First-principles data

Crystal; Symmetry; System; Functional; Remark; Result; measured
GaB3N2P2; P3m1; -; DFT-LDA; -; hole effective mass (harmonic mean over directions) 0.958 m₀; -
K3SbTe4; R3c; -; PBEsol+D3(BJ); -; hole effective mass (harmonic mean over directions) 0.915 m₀; -
Pd3Nb2Se8; Pbam; -2% biaxial strain in the (001) plane; r²SCAN; -; "hole effective mass (harmonic mean over directions) 0.686 m₀; total energy per atom referenced to zero strain 3.632 meV per atom; ⟨σ∥⟩ (tension positive) -1.205 GPa"; -
CuCrO2 (copper chromium oxide); C2/m; -; r²SCAN; -; "hole effective mass (harmonic mean over directions) 1.513 m₀; largest local spin magnetic moment μ_spin 2.808 μ_B"; CuCrO2 (R-3m): ordered moment 2.8 μB (for Cr, give or take 0.2, the largest moment of an elliptical helix, at 5 K, by neutron diffraction, on a single crystal)
InScNAs; P3m1; -; SCAN; -; hole effective mass (harmonic mean over directions) 0.217 m₀; -
BaPbTi2O6 (barium lead titanium oxide); Pmm2; biaxially strained by -1.6% in the (010) plane; GGA-PBEsol; -; "hole effective mass (harmonic mean over directions) 0.806 m₀; total energy per atom referenced to zero strain 4.968 meV per atom; ⟨σ∥⟩ (tension positive) -3.782 GPa"; -
ordered Mg0.25Zn0.75O; P3m1; biaxially strained by -1.5% in the (10-10) plane; vdW-DF-C09; -; hole effective mass (harmonic mean over directions) 0.828 m₀; -
GaSc3O6 (gallium scandium oxide); R3; biaxially strained by -2% in the (0001) plane; r²SCAN; -; "hole effective mass (harmonic mean over directions) 2.373 m₀; total energy per atom referenced to zero strain 11.58 meV per atom; ⟨σ∥⟩ (tension positive) -8.094 GPa"; -
Li2S (lithium sulfide); Pnma; -; mBJ; -; hole effective mass (harmonic mean over directions) 0.869 m₀; -
PbAl2HfO6 (lead aluminum hafnium oxide); I-42m; -; mBJ; doubtful; hole effective mass (harmonic mean over directions) 0.838 m₀; -
willemite-II Si3N4; -; +1% (111) biaxial strain, out-of-plane dimension fixed; GGA-PBE; doubtful; "hole effective mass (harmonic mean over directions) 1.329 m₀; total energy per atom referenced to zero strain 3.695 meV per atom"; -
ordered Zr0.5Ti0.5I4; C2; -; DFT-LDA; -; hole effective mass (harmonic mean over directions) 0.586 m₀; -
Sc2GeSb2S7; P-3m1; -; rev-vdW-DF2; -; hole effective mass (harmonic mean over directions) 0.736 m₀; -
MgZn4S3Se2; R3m; -2.4% biaxial strain in the (0001) plane; GGA-PBEsol; -; "hole effective mass (harmonic mean over directions) 0.356 m₀; total energy per atom referenced to zero strain 10.84 meV per atom; ⟨σ∥⟩ (tension positive) -3.376 GPa"; -
ordered Ge0.1Si0.9; Cm; -1% uniaxial strain parallel to [010]; GFN1-xTB (tight binding); -; "hole effective mass (harmonic mean over directions) 0.285 m₀; total energy per atom referenced to zero strain 0.850 meV per atom; uniaxial stress (+ tensile, − compressive) -1.230 GPa"; -
ZrSi3O8; P3; under an applied pressure of 1.5 GPa; r²SCAN; doubtful; hole effective mass (harmonic mean over directions) 2.467 m₀; -
Pb2HfTiO6; P4/mmm; at 6 GPa; mBJ; -; hole effective mass (harmonic mean over directions) 0.518 m₀; -
ordered Cd0.5Hg0.5I2; P-4m2; -; DFT-LDA; -; hole effective mass (harmonic mean over directions) 0.498 m₀; -
NaCaLaI6 (sodium calcium lanthanum iodide); P312; -; AM05; -; hole effective mass (harmonic mean over directions) 0.780 m₀; -
HfTiO4; Pnc2; +1.2% biaxial strain in the (001) plane; GGA-PBE; -; "hole effective mass (harmonic mean over directions) 1.482 m₀; total energy per atom referenced to zero strain 3.283 meV per atom; ⟨σ∥⟩ (tension positive) 3.997 GPa"; -
Mg2Cd2SeTe3; Fmm2; -; WC; -; hole effective mass (harmonic mean over directions) 0.298 m₀; -
GeTiO4; F-43m; on the lattice of GeSiO4; BLYP; doubtful; hole effective mass (harmonic mean over directions) 2.335 m₀; -
CdHgZn2Te4; R3m; +2.25% biaxial strain in the (0001) plane; GGA-PBEsol; doubtful: the gap is so narrow that the bands may be inverted; hole effective mass (harmonic mean over directions) 0.068 m₀; -
ZrOS; P2_13; biaxially strained by +0.75% in the (001) plane; PW91; -; hole effective mass (harmonic mean over directions) 0.641 m₀; -